Task: estimate the DFT-LDA result for CdI2-type MgI2 (-2% biaxial strain in the (0001) plane).
Answer: volume 30.7 Å³ per atom
In experiments on unstrained MgI2 (P-3m1), the volume is 34.18 Å³/atom (150 K, diffraction).

Q: What does GGA-PBEsol give for Ta4HfC5 (space group C2/m, no. 12)?
A: The volume is 11.2 Å³ per atom.